formula; space group; case; method; remark; highest zone-center phonon frequency [cm-1]; measured
Zn₂Cd₃Sn₃O₈; C2, No. 5; -; SevenNet-0+D3(BJ) (machine-learned potential); without LO-TO splitting; 500; -
In5N2As3; C2; -; PET-OMat-S+D3(BJ) (machine-learned potential); without LO-TO splitting; 486; -
Sc₂InAl₂N₅; R-3m, No. 166; under uniaxial strain of +1% in the [0001] direction; MACE-MPA-0 (machine-learned potential); without LO-TO splitting; 655; -
trigonal Te; P3121; -; r²SCAN+rVV10+SOC; without LO-TO splitting; 134; highest zone-centre phonon 142 cm⁻¹ (crystalline tellurium, Raman scattering)
ordered InSe₀.₅S₀.₅; -; 2D form; PBE; without LO-TO splitting; 261; -
HfZrTiN₃; Imm2, No. 44; -; SevenNet-l3i5 (machine-learned potential); without LO-TO splitting; 515; -
CrNbN₂; P-6m2, No. 187; -; MACE-MPA-0 (machine-learned potential); "not the ground state; without LO-TO splitting"; 508; -
HgCdSeTe; Pmm2; -; PBE; without LO-TO splitting; 157; -
W₄Mo₃; C2/m, No. 12; -; PET-OMat-S (machine-learned potential); without LO-TO splitting; 241; -
B₂AlSb₃; P3m1, No. 156; -; PET-MAD-S 1.6 (machine-learned potential); without LO-TO splitting; 583; -
Ti2CN; P-3m1; on the lattice of Zr2CN; PET-MAD-S 1.6 (machine-learned potential); without LO-TO splitting; 532; -
Al5InSb6; P31m; -1% biaxial strain in the (0001) plane; LDA; without LO-TO splitting; 324; -
Ta₂W₃CN₄; Cm, No. 8; -; PET-MAD-S 1.6 (machine-learned potential); without LO-TO splitting; 545; -
W₂ZrTiN₄; Pmm2, No. 25; -; PET-OMat-S (machine-learned potential); without LO-TO splitting; 620; -
HfSO₅; Pnma, No. 62; -; SevenNet-0 (machine-learned potential); without LO-TO splitting; 1220; -
hexagonal GaP; -; +2% isotropic strain within the (10-10) plane; GFN1-xTB (tight binding); without LO-TO splitting; 298; unstrained GaP (zinc blende, F-43m): highest zone-centre phonon 367 cm⁻¹ (Raman spectroscopy)
CsCl-type MgPd; Pm-3m, No. 221; -; AM05; without LO-TO splitting; 250; -
ferroelectric orthorhombic ZrO₂; -; -0.5% isotropic strain within the (001) plane; PBEsol; without LO-TO splitting; 718; unstrained ZrO2 (monoclinic, P21/c): highest zone-centre phonon 757 cm⁻¹ (highest Raman-active mode, Raman spectroscopy)
Ga₂AlN₃; Imm2, No. 44; under uniaxial strain of +1% in the [010] direction; r2SCAN; without LO-TO splitting; 705; -
FeGeSi; Ima2, No. 46; -; PET-OMat-S (machine-learned potential); without LO-TO splitting; 347; -
TiSi; Cmmm, No. 65; +4.5% isotropic strain within the (010) plane; PET-OMat-S (machine-learned potential); without LO-TO splitting; 326; -
hexagonal FeTe; P6₃/mmc, No. 194; -; PET-OMat-S (machine-learned potential); without LO-TO splitting; 167; -
GaIn₄P₄As; R3m, No. 160; -; r2SCAN; without LO-TO splitting; 360; -
Ti₂MoAlC₂; P6₃mc, No. 186; -; PET-OMat-S (machine-learned potential); without LO-TO splitting; 655; -
CdCl2-type NiCl₂; -; -1% isotropic strain within the (0001) plane; LDA; without LO-TO splitting; 285; -
ordered GaP₀.₈As₀.₂; I-4m2, No. 119; -; PBE; without LO-TO splitting; 367; -
CuPt-ordered In₀.₅Ga₀.₅As; -; -1% isotropic strain within the (0001) plane; PBE; without LO-TO splitting; 236; -
NaCl-type NaH; -; under uniaxial strain of -1.2% in the [001] direction; PBE+D3(BJ); without LO-TO splitting; 610; unstrained NaH (Fm-3m): highest zone-centre phonon 500.3 cm⁻¹ (powder, zone-centre TO phonon)
MgIn₂As₂; R-3m, No. 166; -; PET-MAD-S 1.6 (machine-learned potential); without LO-TO splitting; 226; -
SrLaAlO4; I4mm; -; SevenNet-0 (machine-learned potential); without LO-TO splitting; 629; -
YScGaN₃; P3m1, No. 156; at the lattice parameters of YScInN₃; PBEsol; without LO-TO splitting; 552; -
NbV₃O₈; Cmmm, No. 65; -; PET-OMat-S (machine-learned potential); without LO-TO splitting; 803; -